Computed values

FeH2MnO4 (Pmn21) by a study of an altermagnet's splitting in HSE06 (with r2SCAN's k-mesh correction) → mean altermagnetic splitting in HSE06 0.005 eV
PtSbSn2Sr (I4mm) by r2SCAN meta-GGA → volume 27 Å³ per atom
Cl3Zr (R-3c) by r2SCAN+D4 → formation energy -2.0 eV per atom [experimental value: Cl3Zr (trigonal, P-3m1): formation enthalpy = -714.2 kJ/mol (298 K)]
F4LiTl (P21212) by DFT (PBE) → density 5.79 g/cm³, energy above competing phases 32 meV/atom, cohesive energy 3.53 eV/atom
Sr3Re2O7 (I4/mmm) by r2SCAN+rVV10 → net magnetic moment 0.0 μB per atom
AlO4V2 (Fd-3m) by DFT (PBE) → volume 10 Å³ per atom [experimental value: volume = 9.82 Å³/atom (diffraction)]
Fe2O3 (Cmc21) by r2SCAN+U+rVV10 → density 3.40 g/cm³ [experimental value: Fe2O3 (α, R-3c): density = 5.24 g/cm³ (mineral)]
AlF6Mo (Fm-3m) by DFT (PBE) → formation energy -2.8 eV per atom
Al3FeNi4 (Im-3m) by r2SCAN meta-GGA → largest atomic moment 3.04 μB, magnetisation 0.00 T, size of the spin polarisation at Fermi level 0.0 %, lead of parallel spins over the best other order -116 meV per magnetic atom
HgLi4SmTl4 (P4/m) by r2SCAN meta-GGA → density 9.05 g/cm³, energy above competing phases 39 meV/atom, states at Fermi level 0.43 per eV per atom
FeN3Ti2 (P-3m1) by r2SCAN meta-GGA → volume 10 Å³ per atom
Sr2MnTiO6 (Fm-3m) by r2SCAN meta-GGA → formation energy -3.0 eV per atom
B2Ti (I41/amd) by r2SCAN meta-GGA → net magnetic moment 0.0 μB per atom
lacunar spinel GaS8Ti4 by DFT (PBE) → formation energy -1.3 eV per atom
S2Si (Fdd2) by DFT (PBE) → formation energy -0.7 eV per atom [experimental value: S2Si (Ibam): formation enthalpy = -250 kJ/mol, or -0.88 eV/atom (298 K, thermochemical tables)]
Cr6Cu3Li4Se12 (P1) by r2SCAN+rVV10 → largest atomic moment 3.50 μB, magnetisation 0.49 T, size of the spin polarisation at Fermi level 100 %, lead of parallel spins over the best other order 13 meV per magnetic atom
rhombohedral perovskite Cl3CsGe, gap: G0W0, wavelength: 589, thickness: 500 by G0W0 from r2SCAN → calculated band gap by G0W0 to which the spectrum is moved 3.37 eV
CsCu2F7 (P4/mmm), transition: Néel by PBE+U linear response, mean field → mean-field Néel temperature by linear response 1010 K
Cu3Zn2Ga3S8 (P222) by r2SCAN meta-GGA → volume 19 Å³ per atom
LiLuS2 (I41/amd) by DD-r2SCANH with spin-orbit coupling → calculated band gap 3.3 eV
BaMnS2 (P4/nmm), double counting: following, kelvin: 600 by PBEsol+DMFT at 600 K, paramagnetic → gap of the paramagnet by DMFT 1.5 eV, paramagnet's largest lasting local moment along one axis by DMFT 4.7 μB, largest instantaneous local moment along one axis by DMFT 4.70 μB
Zr3O5(SO4) (P-3) by r2SCAN meta-GGA → volume 14 Å³ per atom [experimental value: volume = 13.59 Å³/atom (diffraction)]
ClLuO (P4/nmm), compare: structure by PBEsol against the same structure → energy in PBEsol above the lower structure in its try's report 63 meV per atom
alpha-AlF3 by r2SCAN meta-GGA → calculated band gap 9.1 eV [experimental value: band gap = 11.0 eV (approximate value)]
Cu3NaS2 (C2/m) by r2SCAN+rVV10 → density 4.82 g/cm³, energy above competing phases 35 meV/atom, cohesive energy 3.78 eV/atom
Al3BeSc3Si2 (P-62m) by r2SCAN meta-GGA → density 3.15 g/cm³, energy above competing phases 20 meV/atom, cohesive energy 4.59 eV/atom, states at Fermi level 0.42 per eV per atom
TlF (P63/m) by HSE06 hybrid DFT → calculated band gap 3.8 eV
Ac2O2S (I4/mmm) by r2SCAN meta-GGA → volume 22 Å³ per atom
AgGa2NaTe4 (I-4m2) by HSEsol → volume 30 Å³ per atom
F6HfV (Fm-3m) by DFT (PBE) → density 4.15 g/cm³, energy above competing phases -21 meV/atom, cohesive energy 5.65 eV/atom
AgF3Rb (I4/mcm) by r2SCAN meta-GGA → net magnetic moment 0.0 μB per atom
KScSe2 (R-3m) by r2SCAN+rVV10 → energy to give off solid Se 3.75 eV per atom, mass that the first step gives off as Se 48.9 %